Simulation summary

- tetragonal ZnCrIrO$_{6}$ in P4$_{2}$nm: DFT-r2SCAN (remark: without LO-TO splitting) highest zone-center phonon frequency 714 cm-1
- HfGeTe4 in Cmc21: r2SCAN+rVV10 (remark: without LO-TO splitting) highest zone-center phonon frequency 229 cm-1; vs experimental value: highest zone-centre phonon = 229.3 cm⁻¹ (single crystal, polarized Raman)
- monoclinic Cu$_{2}$CoB$_{2}$O$_{6}$ in P2$_{1}$/c: r2SCAN+U (remark: without LO-TO splitting) highest zone-center phonon frequency 1538 cm-1
- CaGeIrO6 in P-31c: DFT-r2SCAN (remark: without LO-TO splitting) highest zone-center phonon frequency 730 cm-1